Calculated properties

6H-ZnS (P63mc), -3% uniaxial strain along [0001] by PBE (remark: without LO-TO splitting) => highest-frequency Γ mode without LO–TO splitting 336 cm^-1 [expt.: unstrained ZnS (F-43m): highest zone-centre phonon 277.5 cm⁻¹ (16 K, Raman scattering)]
Br2 Cu3 I1 (I4/mmm) by GFN1-xTB (tight binding) (remark: without LO-TO splitting) => highest-frequency Γ mode without LO–TO splitting 157 cm^-1
hafnium zirconium sulfide HfZr3S8 (I-42m) by MACE-MPA-0 (machine-learned potential) (remark: without LO-TO splitting) => highest-frequency Γ mode without LO–TO splitting 335 cm^-1
tin oxide SnO2 (Fd-3m) by PBE (remark: without LO-TO splitting) => highest-frequency Γ mode without LO–TO splitting 920 cm^-1 [expt.: SnO2 (rutile, P42/mnm): highest zone-centre phonon 776 cm⁻¹ (B2g Raman)]
Se2 Te1 Zn3 (Imm2) by LDA (remark: without LO-TO splitting) => highest-frequency Γ mode without LO–TO splitting 230 cm^-1
As1 In2 P1 (P-4m2), uniaxial strain ε = +4.5% along [001] by PBEsol (remark: without LO-TO splitting) => highest-frequency Γ mode without LO–TO splitting 288 cm^-1
As1 Hg1 Se2 (R-3m) by PET-OMat-S (machine-learned potential) (remark: without LO-TO splitting) => highest-frequency Γ mode without LO–TO splitting 180 cm^-1
Mg3SSe2 (P-3m1) by PET-MAD-S 1.6 (machine-learned potential) (remark: without LO-TO splitting) => highest-frequency Γ mode without LO–TO splitting 349 cm^-1